DFT results

GGA-PBEsol predicts that Al3AsSb2 in I-4m2 (-1.2% biaxial strain in the (001) plane) has a cell volume per atom of 26.6 Å³/atom.
r²SCAN gives K3NaSe4O10 in Pm a mass per unit volume of 3.128 g/cm3, an average nearest-neighbor distance of 1.884 Å, a unit-cell edge length a of 7.308 Å, a length of lattice vector b of 6.120 Å, an interaxial angle β in the conventional cell of 105.6 deg and a mean first-shell distance at the Se site of 1.656 Å.
LDA predicts that Mg2HgZnTe4 in Pmm2 (+0.8% biaxial strain in the (100) plane) has a cell volume per atom of 32.0 Å³/atom.
GGA-PBEsol predicts that Fe2Ni3 in I4/mmm, no. 139 has a DOS within ~0.2 eV of EF of 0.729 states/eV per atom, a spin polarization ratio near the Fermi energy of -42.00 % and a largest local magnetic moment (spin contribution) of 2.594 μ_B.
r²SCAN gives SrHfO3 in R-3, no. 148 (ε_biax = +2% in the (0001) plane, all other strains zero) a min. optical phonon freq. at Γ (imag. as negative) of 109.0 cm-1, an average ε∞ of 3.616, a mean long-wavelength refractive index of 1.902 and an optical anisotropy Δn (ne − no) of -0.103.
HSE06 predicts that Na2AgBr3 in Immm, no. 71 (using the Na2AgCl3 cell parameters) has a computed bandgap of 3.68 eV.
As measured, unstrained HfS2 (1T, P-3m1) has a highest zone-centre phonon of 337.4 cm⁻¹ (single crystal, 300 K, Raman scattering). r²SCAN+D3(BJ) gives 1T-HfS2 (uniaxial strain ∥ [1-100]: +3.6%) (remark: without LO-TO splitting) a maximum zone-center phonon frequency (no LO-TO splitting) of 331 cm-1.
HSE06 predicts that InSb2O4Br in P4/mmm, no. 123 has a bulk modulus K of 83 GPa.
r²SCAN predicts that Mn6Bi3SeS2 in C2/m, no. 12 has an average bond length from S to its 6 closest atoms of 2.620 Å and an average bond length from Se to its 6 closest atoms of 2.700 Å.
r²SCAN gives MoWTi2Si4 in Pmm2, no. 25 a DOS within ~0.2 eV of EF of 0.430 states/eV per atom.
PET-MAD-S 1.6 (machine-learned potential) gives Mo6GeSi in Pm-3 (remark: without LO-TO splitting) a maximum zone-center phonon frequency (no LO-TO splitting) of 309 cm-1.
BEEF-vdW predicts that 1T-MoTe2 has a DOS within ~0.2 eV of EF of 0.435 states/eV per atom and an average electron speed at the Fermi level of 2.935 10⁵ m/s.
r²SCANh gives BeAu2SiSe4 in I-42m, no. 121 a cell volume per atom of 22.0 Å³/atom.
SG4 predicts that IrGa2 in P-62m, no. 189 has a DOS within ~0.2 eV of EF of 0.299 states/eV per atom.
rVV10 predicts that TiNb3S8 in R3m has a cell volume per atom of 20.0 Å³/atom.
GGA-PBEsol gives CsAgZnTe2 in I-4m2, no. 119 an electron band mass of 0.16 m_0.
HISS+SOC gives Na2LiInI4 in I4/mmm, no. 139 a cell volume per atom of 35.0 Å³/atom.
HSEsol gives Sr3ZrAl2O9 in P-3m1, no. 164 a computed bandgap of 0.00 eV.
r²SCAN gives Fr2LuAgBr6 in Fm-3m, no. 225 (uniaxial strain ∥ [110]: -0.75%) a cell volume per atom of 35.2 Å³/atom.
MACE-MPA-0 (machine-learned potential) predicts that Cu2CdGeS2Te2 in C2, no. 5 has a bulk modulus K of 49 GPa.
In experiments on unstrained AgGaO2 (3-layer polytype, R-3m), the band gap is 2.5 eV (powder, diffuse reflectance). GW (G₀W₀@PBEsol) predicts that α-AgGaO2 (+2.25% shear, axes [1-100] and [11-20]) has a computed bandgap of 1.68 eV.
r²SCAN predicts that ordered Mg0.5Hg0.5Se in R-3m, no. 166 has a mass per unit volume of 5.645 g/cm3, an average nearest-neighbor distance of 2.516 Å, a unit-cell edge length a of 4.160 Å, a unit-cell parameter c of 22.55 Å and an average distance from the Se site to its 4 nearest neighbors of 2.664 Å.
GGA-PBEsol predicts that InAl3N3Sb in Pm, no. 6 has a bulk modulus K of 85 GPa.
LDA gives CV2 in P-3m1, no. 164 a DOS within ~0.2 eV of EF of 0.562 states/eV per atom.
HSE06 predicts that Au3As in Pm-3m, no. 221 has a computed bandgap of 1.25 eV.
GGA-PBEsol predicts that MoP in P-6m2, no. 187 (-2% biaxial strain parallel to (11-20)) has a DOS within ~0.2 eV of EF of 0.397 states/eV per atom, an average electron speed at the Fermi level of 6.143 10⁵ m/s, an intraband plasma frequency ωp (isotropic average) of 5.600 eV, a product of resistivity and electron mean free path, averaged over directions of 10.73 10⁻¹⁶ Ω m², a strain energy per atom of 17.16 meV/atom and a mean in-plane stress (negative in compression) of -9.852 GPa.
PET-OMAD-S (machine-learned potential) predicts that HgBe4SSe4 in R3m, no. 160 (remark: without LO-TO splitting) has a maximum zone-center phonon frequency (no LO-TO splitting) of 608 cm-1.
HSE06 gives Cd2MnS3 in P63mc (remark: not the ground state) a formation energy of -0.91 eV per atom.
r²SCAN+rVV10 predicts that Fe2InB2 in Cmmm, no. 65 (remark: not the ground state) has a net magnetic moment μ of 0.59 μ_B/atom.
HSE06 gives BaSr3O4 in Pm-3m (+1% biaxial strain in the (001) plane) a computed direct gap Eg,dir of 3.835 eV, a strain energy per atom of 1.920 meV/atom and a mean in-plane stress (negative in compression) of 1.645 GPa.
GGA-PBEsol gives ScGaAlN3 in Imm2 a formation energy of -1.14 eV per atom.
HSE06 gives Mn2Fe4Al3Sn3 in Imm2, no. 44 a DOS within ~0.4 eV of EF of 0.360 states/eV per atom, a spin polarization ratio near the Fermi energy of -30.12 %, a largest local magnetic moment (spin contribution) of 3.724 μ_B and a mixing enthalpy with respect to Cmmm MnFe2Sn3 and Cmmm MnFe2Al3 of 18.49 meV/atom.